[DFT-PBEsol] Zr2TiGeO8 [Cmmm]: volume per atom = 11.3 Å3/atom
[DFT-r2SCAN] Pb4Se3Te [No. 139]: unit cell dimension a = 6.281 angstrom, lattice constant c = 12.54 angstrom
[PET-MAD-S 1.6 (machine-learned potential)] chalcopyrite CdSnP2, F-for-P substitution, site fraction 1/16: substitutional energy = -2.03 eV
[DFT-PBEsol] Zr4IrPt3Ga2Al2 [No. 44] (remark: doubtful: the cell and its end members may not have kept one structure): mixing energy relative to Zr2Pt2GaAl and Zr2Ir2GaAl in the P-6m2 structure = -2.143 meV per atom
[DFT-HSE06] Ta2GaC MAX phase [P63/mmc], Lu substituting for Ta, 1 in 16: electronic density of states near the Fermi level (within about 0.4 eV) = 0.278 states/eV per atom
[MS1] NiSe2, Br-for-Se substitution in a sheet, x_Br = 5.56%: total magnetic moment per cell = 1 μB, maximum local spin moment = 0.532 μB
[r²SCAN+D4] InGaAl2P4 [No. 115], neutral missing Al atom (site 2 of 3), 32-atom supercell, elemental reference states: E_f = 4.26 eV
[MACE-MPA-0 (machine-learned potential)] Zr4GaB [No. 124]: formation energy = -0.39 eV per atom
[DFT-r2SCAN] Pt6Zn2Pb3Sb [Pm]: compression modulus = 116 GPa
[MACE-MPA-0 (machine-learned potential)] Ni2Cu3Al3 [P-62m], (10-10) surface, 11.2 Å film: surface energy per unit area = 1.77 J m-2
[DFT-r2SCAN] ZrAg2In [No. 99]: unit cell dimension a = 3.208 angstrom, lattice constant c = 7.638 angstrom, density ρ = 8.908 g/cm3, mean nearest-neighbor separation = 2.909 angstrom, min. internuclear distance = 2.854 angstrom
[DFT-HSE06] GeSi2 [P21/m], (010) surface, 7.8 Å film, hydrogen-capped: electron affinity = 3.17 eV
[TASK] delafossite YCuO2 [No. 166]: calculated maximum bandgap in the neighbourhood of the Fermi energy = 3.530 eV, calculated electronic gap between occupied and empty levels = 3.530 eV; vs measured: YCuO2 (phase not stated): optical gap 3.5 eV
[DFT-HSE06] (100)-oriented HgGeSe surface [No. 31], 7.8-Å-thick slab: E_vac − E_VBM = 4.79 eV
[SCAN+rVV10] Tl3WO3F3 [No. 146]: E_onset (α = 10 μm⁻¹) = 3.906 eV, 589 nm reflectivity = 14.04 %, RI at 589 nm = 2.199, Im(ñ) at 589 nm = 0.000, RI at 193 nm = 2.054, Im(ñ) at 193 nm = 1.199
[SG4] (001)-oriented SrZnCl4 surface [No. 88], 7.1-Å-thick slab: electron affinity = 2.93 eV
[DFT-PBEsol] (001)-oriented Mn6FeCo5 surface [No. 71], 11.9-Å-thick slab: surface energy per unit area = 2.80 J m-2
[DFT-r2SCAN] (100)-oriented K2NaI3 surface [No. 71], 4.8-Å-thick slab: E_vac − E_VBM = 6.10 eV
[DFT-PBEsol] Ba2YInAg2S2Se4 [C2/m]: volume per atom = 24.6 Å3/atom
[optB86b-vdW] PbCdSnTe3 [No. 1], neutral antisite Pb on the Te sublattice (next to 3 Cd, 2 Pb and 1 Sn), 36-atom supercell, elemental reference states (remark: doubtful: it includes the strain energy of another functional's geometry): E_f = 1.52 eV
[SCAN+rVV10] RbKC2 [Pnma], (010) surface, 5.7 Å film: E_vac − E_VBM = 3.45 eV
[DFT-r2SCAN] ZrSnTe4 [Imma], neutral Te vacancy (next to 2 Sn and 1 Zr), 24-atom cell, from the pure elements: E_f = 0.55 eV
[MACE-MPA-0 (machine-learned potential)] B2 MgTb: volume per atom = 27.5 Å3/atom; vs measured: volume 27.35 Å³/atom (diffraction)
[DFT-PBEsol] In2GaAs2Sb [Pmm2], neutral As vacancy (site 1 of 4), 24-atom cell, from the pure elements: E_f = 2.22 eV
[DFT-PBEsol] B19′ TiPd: calculated bandgap = 0.00 eV
[DFT (LDA)] PtS2 [No. 186], sheet, 4-layer stack: calculated bandgap = 0.62 eV; vs measured: PtS2 (1T layered, P-3m1): band gap 1.03 eV (few layers, film, 3.8 nm, 77 K, STS)
[DFT-r2SCAN] Bi2O2Te [I4/mmm], In substituting for Bi, 1 in 10: substitutional energy = -0.29 eV
[DFT-r2SCAN] Sc2Zn [I4/mmm], (100) surface, 8.1 Å film: WF = 3.33 eV
[DFT-r2SCAN] Ca2Ga4SnGe [No. 65]: volume per atom = 21.2 Å3/atom
[HISS] (11-20)-oriented YMnC2 surface [No. 194], 8.4-Å-thick slab (remark: doubtful: the result may have an error that comes from the set-up or the analysis): maximum local spin moment = 3.347 μB
[DFT-r2SCAN] (100)-oriented La2Ir2Cu surface [No. 71], 8.6-Å-thick slab: surface energy per unit area = 1.15 J m-2
[DFT-HSE06] GdBiSO2 [Cm]: net spin moment = 1.40 μB/atom